First-principles data

## Ga3AsP2O12 (C2), -1.6% biaxial strain in the (001) plane
r²SCAN results
remark: doubtful
hole mass (harmonic mean over directions): 3.333 m_e

## WSSe, freestanding sheet, biaxial in-plane strain ε = -2%
PBE+SOC results
energy relative to the unstrained cell: 12.79 meV/atom
mean in-plane stress, positive in tension: -3.450 N/m

## TiNi3 (Pm-3m), on the lattice of FeNi3
EAM (force field) results
shear modulus (Hill average): 99.79 GPa
Young's modulus (Hill average): 263.9 GPa
elastic constant C11: 320.3 GPa
elastic constant C12: 210.8 GPa
elastic constant C44: 149.0 GPa
Poisson's ratio (Hill average): 0.322

## Zn2SeTe (P-4m2), (100)-plane biaxial strain: -0.5%
RPBE results
volume: 27.2 Å³/atom

## AgBiO2 (R-3m)
MACE-MPA-0 (machine-learned potential) results
volume: 15.9 Å³/atom

## L12 Fe3Pt (Pm-3m), (001)-plane biaxial strain: +1%
r²SCAN results
volume: 12.9 Å³/atom
experimental value: unstrained Fe3Pt (Pm-3m): volume = 12.97 Å³/atom (diffraction)

## CuP2VSe6 (C2)
MACE-MPA-0 (machine-learned potential) results
remark: doubtful: it includes the strain energy of another functional's geometry
formation energy: -0.25 eV/atom

## GaNO4 (P3221)
GGA-PBE results
calculated smallest direct gap: 3.772 eV

## SiSn (Pmma)
SevenNet-l3i5 (machine-learned potential) results
shear modulus (Hill average): 24.14 GPa
Young's modulus (Hill average): 63.78 GPa
Poisson's ratio (Hill average): 0.321
Vickers hardness (empirical estimate): 3.645 GPa
longitudinal speed of sound in a polycrystal: 4.528 km/s
transverse speed of sound in a polycrystal: 2.325 km/s

## orthorhombic tridymite (SiO2) (C2221), +1% uniaxial strain along [010]
GGA-PBE results
mean electron effective mass: 0.55 m_e
experimental value: SiO2 (amorphous): electron mass = 0.5 m_e (film, tunnelling effective mass, thermally grown thin oxide, Fowler-Nordheim tunnelling)

## gallium orthophosphate (GaPO4) (C2221), +1.6% [010] uniaxial strain, lateral dimensions fixed
LDA results
calculated smallest direct gap: 4.333 eV
experimental value: unstrained GaPO4 (P3121): band gap = 7.1 eV

## CrVS4 (P2/m), (001)-plane biaxial strain: +1%
PBE+D3(BJ) results
lattice constant a: 5.473 Å
lattice constant b: 3.230 Å
lattice constant c: 5.527 Å
density: 3.929 g/cm³
mean distance to the nearest neighbour: 2.326 Å
shortest distance from V to its first shell of neighbours: 2.326 Å

## ZrNbCN (P4/mmm), P4/mmm-ordered, unlike-pair fraction 67%
GGA-PBE results
volume: 11.8 Å³/atom

## W2SSe3 (P-3m1), P-3m1-ordered, unlike-pair fraction 5%
GFN1-xTB (tight binding) results
volume: 18.4 Å³/atom

## PbGeAs2 (R3m), fixed PbSiAs2 cell
HSE06 results
calculated band gap: 0.00 eV

## CuFeCl4 (Cmmm)
HSE06 results
largest spin moment on one atom: 3.668 μB

## Ta2SSe3 (P3m1)
PBE+D3(BJ) results
volume: 20.4 Å³/atom

## In2PSb (P-4m2)
GGA-PBE results
density: 5.087 g/cm³
mean distance to the nearest neighbour: 2.684 Å
lattice constant a: 4.446 Å
lattice constant c: 6.313 Å
mean distance from the Sb site to its 4 nearest neighbours: 2.821 Å

## PbSi9 (I-4)
HSE06@PBE results
calculated smallest direct gap: 1.656 eV

## tetragonal rutile vanadium dioxide, (001)-plane biaxial strain: -1.2%
rev-vdW-DF2 results
density of states within about 0.2 eV of the Fermi level: 0.527 states/eV per atom
spin polarisation near the Fermi level: 93.93 %
largest spin moment on one atom: 1.027 μB

## Mg2AgSn2 (I41/amd), (100)-plane biaxial strain: +0.75%
SevenNet-l3i5 (machine-learned potential) results
volume: 24.0 Å³/atom

## SnPtTe4 (P-3m1)
r2SCAN+rVV10 results
formation energy: -0.29 eV/atom

## PdCoSi (Amm2)
GGA-PBE results
calculated band gap: 0.00 eV

## Heusler LuCu2In (Fm-3m)
GGA-PBE results
density of states within about 0.2 eV of the Fermi level: 0.351 states/eV per atom
mean Fermi velocity: 7.175 10⁵ m/s

## Y4HfZrO10 (Amm2)
SevenNet-0 (machine-learned potential) results
lowest optical phonon at the zone centre (negative if imaginary): 76.22 cm⁻¹

## PbSiP2 (R3m), at a pressure of 2 GPa
LDA results
volume: 23.6 Å³/atom

## Pb3HfF10 (Pmmm)
GGA-PBE results
remark: doubtful
hole mass (harmonic mean over directions): 1.905 m_e

## KTiPCl (R3m), -1.5% uniaxial strain along [0001]
GGA-PBEsol results
lattice constant a: 3.716 Å
lattice constant c: 21.68 Å
density: 2.948 g/cm³
mean distance to the nearest neighbour: 2.661 Å
shortest distance from Cl to its first shell of neighbours: 2.739 Å
longest distance from Cl to its first shell of neighbours: 2.739 Å

## platinum(IV) oxide (PtO2), freestanding sheet, biaxial in-plane strain ε = +1.6%
PW91 results
lowest optical phonon at the zone centre (negative if imaginary): 460.6 cm⁻¹

## Zn2SeS (P-4m2)
HSE06 results
calculated smallest direct gap: 2.491 eV

## Cd3ZnSe2Te2 (P3m1)
PBE+D3(BJ) results
calculated smallest direct gap: 0.238 eV

## KLiTa2O6 (R3m)
r²SCAN results
calculated smallest direct gap: 2.439 eV